[GW (G₀W₀@r²SCAN)] WCaSr2O6 (Fm-3m): calculated smallest direct gap = 4.94 eV, Z_VBM = 0.76, QP weight at the CBM = 0.81, calculated band gap in the presence of spin-orbit coupling = 4.85 eV, calculated direct gap Eg,dir with spin-orbit coupling included = 4.92 eV; vs observed: WCaSr2O6 (double perovskite, P21/c): band gap = 3.51 eV (powder, optical gap quoted from earlier work)
[hybrid DFT (HSE06)] Cr2CoSe4 (Fd-3m): calculated smallest direct gap = 1.63 eV
[hybrid DFT (HSE06)] Np3NaRb2O12 (R-3m): calculated smallest direct gap = 2.72 eV, calculated band gap in the presence of spin-orbit coupling = 2.31 eV, calculated direct gap Eg,dir with spin-orbit coupling included = 2.31 eV
[r²SCAN+U] NpCoMg2O6 (R3): calculated smallest direct gap = 2.30 eV, calculated band gap in the presence of spin-orbit coupling = 2.02 eV
[hybrid DFT (HSE06)] barium zirconium sulfide (P63/mmc): calculated smallest direct gap = 0.61 eV, calculated band gap in the presence of spin-orbit coupling = 0.61 eV, calculated direct gap Eg,dir with spin-orbit coupling included = 0.61 eV; vs observed: BaZrS3 (Pnma): band gap = 1.88 eV (powder, diffuse reflectance); BaZrS3 (distorted perovskite, Pnma): band gap = 1.85 eV (ceramic, optical measurement)
[r²SCAN+rVV10] C8H4Cl12CuN6 (P-1): calculated smallest direct gap = 2.43 eV
[GW (G₀W₀@HSE06)] CoIrF6 (R-3): calculated smallest direct gap = 3.38 eV, Z_VBM = 0.76, QP weight at the CBM = 0.78
[r²SCAN+rVV10] C16H12CdN6O4 (C2/c): calculated smallest direct gap = 2.29 eV
[hybrid DFT (HSE06)] C14H24Ag2F4O4S4 (P-1): calculated smallest direct gap = 4.94 eV, calculated band gap in the presence of spin-orbit coupling = 4.84 eV
[hybrid DFT (HSE06)] Tl3Ce2NpS6 (C2/m): calculated smallest direct gap = 2.45 eV
[DFT (r2SCAN)] bismuth magnesium titanate (P4mm): calculated smallest direct gap = 2.76 eV, calculated band gap in the presence of spin-orbit coupling = 1.45 eV
[hybrid DFT (HSE06)] Cr2MnAg2Se6 (C2/m): calculated smallest direct gap = 0.46 eV
[hybrid DFT (HSE06)] HfY2S5 (Cmcm): calculated smallest direct gap = 2.99 eV, calculated band gap in the presence of spin-orbit coupling = 2.71 eV, calculated direct gap Eg,dir with spin-orbit coupling included = 2.98 eV
[hybrid DFT (HSE06)] LiGeN (P63mc): calculated smallest direct gap = 3.15 eV, calculated band gap in the presence of spin-orbit coupling = 2.21 eV
[DFT (r2SCAN)] Zn3Cu6As4S12 (P1): calculated smallest direct gap = 0.99 eV
[hybrid DFT (HSE06)] TiNa8P4 (Fd-3m): calculated smallest direct gap = 2.15 eV, calculated band gap in the presence of spin-orbit coupling = 2.07 eV
[hybrid DFT (HSE06)] TaScSr2O6 (P21/c): calculated smallest direct gap = 5.15 eV, calculated band gap in the presence of spin-orbit coupling = 5.06 eV, calculated direct gap Eg,dir with spin-orbit coupling included = 5.10 eV
[hybrid DFT (HSE06)] MgFr3H5 (I4/mcm): calculated smallest direct gap = 3.13 eV, calculated band gap in the presence of spin-orbit coupling = 3.11 eV, calculated direct gap Eg,dir with spin-orbit coupling included = 3.11 eV
[hybrid DFT (HSE06)] PtGeTe (Pca21): calculated smallest direct gap = 0.81 eV, calculated band gap in the presence of spin-orbit coupling = 0.31 eV, calculated direct gap Eg,dir with spin-orbit coupling included = 0.71 eV
[hybrid DFT (HSE06)] LiHC2O2 (P-1): calculated smallest direct gap = 4.69 eV, calculated band gap in the presence of spin-orbit coupling = 4.60 eV
[hybrid DFT (HSE06)] CaCs2Br3Cl (Immm): calculated smallest direct gap = 5.88 eV, calculated band gap in the presence of spin-orbit coupling = 5.73 eV
[hybrid DFT (HSE06)] VSnRb2I6 (Fm-3m): calculated smallest direct gap = 3.01 eV, calculated band gap in the presence of spin-orbit coupling = 2.93 eV
[hybrid DFT (HSE06)] InZn2AgTe4 (I-42m): calculated smallest direct gap = 1.53 eV, calculated band gap in the presence of spin-orbit coupling = 1.25 eV, calculated direct gap Eg,dir with spin-orbit coupling included = 1.25 eV
[r²SCAN+U+rVV10] VSrTl2Cl6 (R-3): calculated smallest direct gap = 2.77 eV, calculated band gap in the presence of spin-orbit coupling = 2.49 eV